First-principles data

Crystal, Space group, Case, observed, Method, Remark, Result
monoclinic ordered HgSe0.4Te0.6, Cm, -, -, r2SCAN, -, volumetric mass density 7.742 g/cc; average nearest-neighbour interatomic distance 2.744 Å; unit-cell parameter a 15.08 Å; b-axis lattice constant 4.556 Å; lattice parameter c 11.11 Å; lattice angle β of the conventional cell 119.9 deg
hexagonal MnRuAs, P-62m, biaxially strained by -3% in the (0001) plane, unstrained MnRuAs (P-62m): volume 14.76 Å³/atom (diffraction), MACE-MPA-0 (machine-learned potential), -, atomic volume 14.5 Å3/atom
cubic strontium titanate, Pm-3m, "+2% [001] uniaxial strain, lateral dimensions fixed", "unstrained SrTiO3 (Pm-3m): band gap 3.2 eV (powder, photoelectrochemical photocurrent spectrum)", GW (G₀W₀@PBEsol), -, computed bandgap 3.17 eV
rhombohedral HfTaV4, R-3m, biaxially strained by -1.5% in the (11-20) plane, -, PBE, doubtful, D(E) averaged from about 0.4 eV below to about 0.4 eV above EF 1.462 states/eV per atom
tetragonal ordered TlBr0.5I0.5, P4/mmm, -, -, BLYP, -, average electron effective mass 0.39 m0
Zn3SO2, Cmc21, +1% biaxial strain in the (001) plane, -, PBE, -, unit-cell parameter a 10.54 Å; b-axis lattice constant 6.030 Å; lattice parameter c 5.573 Å; volumetric mass density 4.879 g/cc; average nearest-neighbour interatomic distance 2.079 Å; shortest Zn nearest-neighbour distance 2.024 Å
elpasolite K2NaCrF6, -, -, -, PBE, -, largest local magnetic moment (spin contribution) 2.801 Bohr magnetons
B2 NiAl, Pm-3m, +3.6% uniaxial strain along [001], -, MACE-MPA-0 (machine-learned potential), without LO-TO splitting, highest-frequency Γ mode without LO–TO splitting 274 cm^-1
monoclinic BiGa2N3, Cm, -, -, PBEsol, -, atomic volume 13.6 Å3/atom
HfSSe, -, freestanding sheet, -, PBE, -, E_vac − E_CBM 5.14 eV
rhombohedral BeMg3S3Se, R3m, -, -, PBEsol, -, hole effective mass (harmonic mean over directions) 0.592 m0
trigonal ordered Sn0.5Si1.5Ge3Pb, P31m, biaxially strained by -0.8% in the (0001) plane, -, PET-OMat-S (machine-learned potential), without LO-TO splitting, highest-frequency Γ mode without LO–TO splitting 336 cm^-1
rhombohedral Zr2NO, R-3m, at a pressure of 7.5 GPa, -, rev-vdW-DF2, -, computed bandgap 0.00 eV
Si, Ia-3, -, volume 18.26 Å³/atom (diffraction), vdW-DF-C09, -, atomic volume 18.6 Å3/atom
hcp ruthenium, P63/mmc, at a pressure of 4 GPa, -, EAM (force field), without LO-TO splitting, highest-frequency Γ mode without LO–TO splitting 313 cm^-1
monoclinic NbPt2Se6, C2/m, -, -, PET-OMat-S (machine-learned potential), doubtful: it includes the strain energy of another functional's geometry, formation energy from the elements -0.41 eV atom⁻¹